r2SCAN+rVV10 with independent particles and G0W0's gap, at long wavelengths run on orthorhombic Cs2Mg3Te4 (Ibam), gap: G0W0, wavelength: 589, thickness: 500 finished: independent-particle refractive index in the long-wavelength limit = 2.08, Δn(ω→0) in the IPA = 0.001
r2SCAN with independent particles and HSE06's gap, at long wavelengths run on orthorhombic manganese orthosilicate (Fddd), gap: HSE06, wavelength: 589, thickness: 500 finished: independent-particle refractive index in the long-wavelength limit = 1.85, Δn(ω→0) in the IPA = 0.027; vs lab value: Mn2SiO4 (Pnma): size of the birefringence 0.0423 (at 589 nm, immersion); Mn2SiO4 (tephroite, Pnma): refractive index 1.786 (at 589 nm)
r2SCAN with independent particles and HSE06's gap, at long wavelengths run on orthorhombic BaRuF5 (P2_12_12_1), gap: HSE06, wavelength: 589, thickness: 500 finished: independent-particle refractive index in the long-wavelength limit = 1.71, Δn(ω→0) in the IPA = 0.063
r2SCAN+rVV10 with independent particles and HSE06's gap, at long wavelengths run on CaCd7Al4As4S8 (R3m), gap: HSE06, wavelength: 589, thickness: 500 finished: independent-particle refractive index in the long-wavelength limit = 2.47, Δn(ω→0) in the IPA = 0.034
r2SCAN with independent particles and G0W0's gap, at long wavelengths run on monoclinic antimony pentoxide (C2/c), gap: G0W0, wavelength: 589, thickness: 500 finished: independent-particle refractive index in the long-wavelength limit = 1.99, Δn(ω→0) in the IPA = 0.064; vs lab value: refractive index 2 (at 589 nm)
r2SCAN with independent particles and HSE06's gap, at long wavelengths run on Tl2Ge2S5 (C2/c), gap: HSE06, wavelength: 589, thickness: 500 finished: independent-particle refractive index in the long-wavelength limit = 2.40, Δn(ω→0) in the IPA = 0.003
r2SCAN+rVV10 with independent particles and HSE06's gap, at long wavelengths run on orthorhombic Mg2HfSe4 (Cmmm), gap: HSE06, wavelength: 589, thickness: 500 finished: independent-particle refractive index in the long-wavelength limit = 2.66, Δn(ω→0) in the IPA = 0.254
r2SCAN with independent particles and HSE06's gap, at long wavelengths run on orthorhombic Ba3P2F4 (C222), gap: HSE06, wavelength: 589, thickness: 500 finished: independent-particle refractive index in the long-wavelength limit = 2.12, Δn(ω→0) in the IPA = 0.420